* rhombohedral FeIr$_{3}$ (R$\bar{3}$m): vdW-DF-cx density of states N(E) averaged over approximately E$_{F}$ ± 0.4 eV 1.236 states/eV per atom, DOS spin polarization near E$_{F}$ 21.59 %, max. atomic spin moment m$_{s}$ 2.743 μ_B
* rhombohedral PdCo$_{2}$Sn$_{4}$ (R$\bar{3}$m): LDA density of states N(E) averaged over approximately E$_{F}$ ± 0.2 eV 0.607 states/eV per atom
* cubic LiAlGe (F$\bar{4}$3m): SevenNet-0 (machine-learned potential) mean atomic volume 18.2 Å³/atom [lab value: volume 17.81 Å³/atom (293 K, diffraction)]
* monoclinic PbSi$_{5}$ (C2/m), (001) biaxial strain, ε = +2.4%: r2SCAN lowest optical phonon frequency at Γ (imaginary shown as negative) 42.49 cm^-1
* rhombohedral CdGaAsTe (R3m): LDA (remark: doubtful: it includes the strain energy of another functional's geometry) formation energy from the elements -0.22 eV atom⁻¹
* TaPtAl (Imma): PBEsol (remark: without LO-TO splitting) highest Γ-point phonon frequency 519 cm^-1
* monoclinic NaO$_{2}$Cl (C2/c), -0.5% [001] uniaxial strain: AK13 average ε$_{∞}$ 2.232, long-wavelength index of refraction (isotropic average) 1.494
* cubic CaGeF$_{6}$ (Fm$\bar{3}$m): r2SCAN (remark: without LO-TO splitting) highest Γ-point phonon frequency 675 cm^-1